Within HSE06, TlPbCrCl6 in P312 is found to have a theoretical smallest direct band-gap energy E_g,dir of 3.12 eV and a theoretical E_gap with SO coupling of 3.01 eV.
Within r2SCAN, intermetallic TiAu4Zn5 in P4/mmm is found to have a ħω_p (intraband, unscreened) of 6.09 eV, a lowest principal unscreened plasma frequency of 4.89 eV, an energy of the lowest plasmon mode of 12.10 eV, a −ε_1/ε_2 at 633 nm of 0.55, a solar absorptance of an opaque sample of 28 % and a luminous transmittance of a 10 nm thick film of 22 %.
Y4Ni2InSn4 in C2/m was studied in r2SCAN, where its density of states at the Fermi level equals 0.39 per eV per atom.
Within r²SCAN+U, bismuth manganese oxide (BiMnO4) in I4_1/a is found to have a spacing between the uppermost valence band and the next one of like spin of 0.21 eV.
Within r²SCAN shifted to the HSE06 gap, Ag2Te4O11 in P-1 is found to have a refractive index at 589 nm at 22° to the c axis of 2.26, a refractive index at 589 nm for light polarized at 21° to b of 2.30 and a principal refractive index at 589 nm (13° from a) of 2.38.
bismuth zinc vanadium oxide (BiZn2VO6) in P-1 was studied in r2SCAN, where its slope of E_g versus pressure equals -41.8 meV/GPa, its theoretical bandgap volume deformation potential α_V equals 3.37 eV, its theoretical hydrostatic deformation potential of the lowest direct gap (dE/d ln V) equals 3.53 eV and its incompressibility K equals 80.7 GPa.
Within r2SCAN, Sc2Pt5Au in Pbam is found to have an average imaginary part of the interband relative permittivity (800–2500 nm) of 18.
La2Mg4IrAg in Amm2 was studied in r2SCAN, where its average QTAIM charge of La equals 1.17 e, its average QTAIM charge of Mg equals 0.98 e, its average QTAIM charge of Ir equals -3.65 e and its average QTAIM charge of Ag equals -2.60 e.
C10H16ClN3O3 in P-1 was studied in HSE06, where its theoretical smallest direct band-gap energy E_g,dir equals 2.61 eV and its theoretical E_gap with SO coupling equals 2.61 eV.
copper manganese oxide (CuMn5O12) in C2/m was studied in r²SCAN+U+rVV10, where its m(Cu) equals -0.37 μ_B.
Within r2SCAN, Ba5Ga6 in P63/mcm is found to have a saturation magnetisation μ_0M_s of 0.061 T and an electron spin polarisation at ε_F of 71 %.
Within r2SCAN, intermetallic Ti6CoSn2 in P-62m is found to have a second-order elastic constant C11 of 195 GPa, a second-order elastic constant C12 of 87.3 GPa, a second-order elastic constant C13 of 77.6 GPa, a second-order elastic constant C33 of 192 GPa and a second-order elastic constant C44 of 78.8 GPa.
Within r2SCAN, Tl2Zn(H2P2O7)2·2H2O in P-1 is found to have an E_f of -1.7 eV per atom.
Within r2SCAN, intermetallic SrPt2ZnGa in I-4m2 is found to have a nearest-neighbour bond length d(Pt–Ga) of 2.55 Å, a nearest-neighbour bond length d(Pt–Zn) of 2.55 Å and a nearest-neighbour bond length d(Sr–Pt) of 3.30 Å.
Within r²SCAN+rVV10, rubidium yttrium neptunium selenide (Rb2YNpSe4) in P2/m is found to have a nearest-neighbour bond length d(Y–Se) of 2.89 Å, a nearest-neighbour bond length d(Np–Se) of 2.95 Å and a nearest-neighbour bond length d(Rb–Se) of 3.40 Å.
intermetallic Y7Ni3 in P6_3mc was studied in r2SCAN, where its second-order elastic constant C11 equals 84.2 GPa, its second-order elastic constant C12 equals 46.9 GPa, its second-order elastic constant C13 equals 39.0 GPa, its second-order elastic constant C33 equals 77.5 GPa and its second-order elastic constant C44 equals 12.9 GPa.
UNb2O7 in Cmcm was studied in r²SCAN+U, where its second-order elastic constant C44 equals 30.4 GPa, its second-order elastic constant C55 equals 60.3 GPa and its second-order elastic constant C66 equals 43.7 GPa.
Within r²SCAN+rVV10, potassium bismuth tin sulfide (K2Bi2SnS6) in C2/m is found to have a V/N of 28 Å³/atom.
Li4Ni3Mn(PO4)4 in Pm was studied in r²SCAN+U, where its avg. spin mag. moment per Mn (own + induced) equals 5 μ_B.
Ca6P2N in P2_1/c was studied in r²SCAN+rVV10, where its theoretical VBM–CBM gap equals 0.0 eV.
Within GW (G₀W₀@r²SCAN), rock-salt strontium telluride in Fm-3m is found to have a theoretical smallest direct band-gap energy E_g,dir of 4.11 eV, a Z(VBM) of 0.79, a Z(CBM) of 0.81, a theoretical E_gap with SO coupling of 3.03 eV and a theoretical lowest direct bandgap including spin-orbit interaction of 3.87 eV. In the lab, SrTe (Fm-3m) shows a smallest direct gap of 3.6 eV (optical spectroscopy).
hexagonal dinickel silicide was studied in r2SCAN (remark: metallic, and in good metals electrons carry most of the heat), where its ratio of bulk to shear moduli (K/G) equals 3.35, its compressional wave velocity equals 6.49 km/s, its transverse sound velocity equals 3.00 km/s, its mean sound velocity v_m equals 3.38 km/s, its Debye temperature (Θ_D) equals 457 K and its glass limit of κ_lat equals 1.4 W/m-K.
Cu4FeGe2S7 in C2 was studied in r2SCAN, where its ratio of bulk to shear moduli (K/G) equals 2.30, its compressional wave velocity equals 5.45 km/s, its transverse sound velocity equals 2.86 km/s, its mean sound velocity v_m equals 3.20 km/s, its Debye temperature (Θ_D) equals 361 K and its glass limit of κ_lat equals 0.89 W/m-K.
Nb3AtBr7 in P3m1 was studied in r²SCAN+rVV10 shifted to the HSE06 gap, where its long-wavelength limit of the optical refractive index n_∞ equals 2.71, its ε_∞ equals 7.32, its index of refraction n for 589 nm light equals 2.43, its birefringence in the long-wavelength limit equals 0.311, its birefringence Δn at 589 nm equals 0.002 and its direct-transition absorption onset at α = 1 × 10⁴ cm⁻¹ equals 1.22 eV.